We ran Boltzmann equation in r²SCAN on InBiTe$_2$ (R$\bar{3}$m, No. 166) (temperature: 300) (remark: without scattering by electrons) and found that its mean lattice thermal conductivity at 300 K by the Boltzmann equation in r2SCAN is 0.96 W/(m K), its lattice thermal conductivity in its worst direction at 300 K by the Boltzmann equation in r2SCAN is 0.80 W/(m K) and its ratio of the best direction's lattice thermal conductivity to the worst's at 300 K by the Boltzmann equation in r2SCAN is 1.30.
We ran DFT-r2SCAN on Cr$_2$MgTe$_4$ (310) (Fd$\bar{3}$m, No. 227) and found that its surface energy is 0.54 J/m².
When SnHf$_2$Sb$_3$ (P2$_1$/m, No. 11) is calculated with r²SCAN+rVV10, the formation energy is -0.45 eV per atom.
We ran DFT-HSE06 on GaMg$_2$AsN$_4$ (Pmn2$_1$, No. 31) and found that its computed least direct gap is 3.59 eV, its density is 4.41 g/cm³ and its energy above competing phases is 12 meV/atom.
When MnP-type rhodium monoarsenide is calculated with DFT-r2SCAN, the formation energy is -0.52 eV per atom.
We ran DFT-r2SCAN on InCdPS (R3m, No. 160) and found that its computed least direct gap is 1.14 eV.
When Rh3Cu2Sb (P-62m) (spin-orbit: if heavy) is calculated with Eliashberg theory (on r²SCAN's linear response, with PBEsol's spin-orbit correction), the superconducting temperature by isotropic Eliashberg theory in r2SCAN, with any correction for spin-orbit coupling is 0.0 K, the superconducting temperature by anisotropic Eliashberg theory in r2SCAN, with any correction for spin-orbit coupling is 0.0 K, the electron-phonon coupling λ is 0.25, the logarithmic mean energy of the phonons that couple is 17.2 meV, the Sommerfeld coefficient γ in r2SCAN, with any correction for spin-orbit coupling is 9.53 mJ/(mol K²) and the product of λ and the phonons' mean square energy in r2SCAN, with any correction for spin-orbit coupling is 90 meV².
When Na4ZnTeO6 (C2) is calculated with DFT-r2SCAN, the shear modulus is 54 GPa and the Young's modulus is 136 GPa.
When Fe$_{13}$Si$_2$ (101) (P$\bar{1}$, No. 2) is calculated with DFT-r2SCAN, the work function is 4.01 eV.
We ran DD-RSH-CAM with spin-orbit coupling on Ba5Ga6O14 (Cmc21) and found that its computed excess of the least direct gap over the band gap by DD-RSH-CAM is 0.09 eV.
When TmPb2SbO6 (C2/c, monoclinic) is calculated with r²SCANh, the electronic permittivity is 4.92, the lowest optical vibration at Γ is 47 cm⁻¹ and the highest vibration at Γ, with the longitudinal shift is 762 cm⁻¹.
When Zn3V2O8 (Cmce) is calculated with DFT-HSE06, the computed least direct gap is 4.38 eV. In experiments on Zn3V2O8 (Cmce), the band gap is 2.96 eV (powder, UV-vis absorption edge with integrating sphere).
We ran DFT-r2SCAN on Pt$_2$Ac$_5$O$_{12}$ (C2/m, No. 12) and found that its density is 8.92 g/cm³, its energy above competing phases is -10 meV/atom and its cohesive energy is 5.99 eV/atom.
We ran phonons at Γ and the response to a field (r²SCAN+rVV10) on GeSeS (P2$_1$/c, No. 14) and found that its static permittivity, as AMSET was given it is 7.4 and its polar phonon's effective energy is 32 meV.
We ran r²SCAN, with independent particles on CrNi$_2$Se$_4$ (Imma, No. 74) and found that its film's extinction coefficient k at 365 nm is 1.86 and its film's refractive index n at 365 nm is 2.20.
We ran DFT-r2SCAN on the (111) surface of Sr2Ta2O7 (Fd-3m) and found that its surface energy is 1.43 J/m².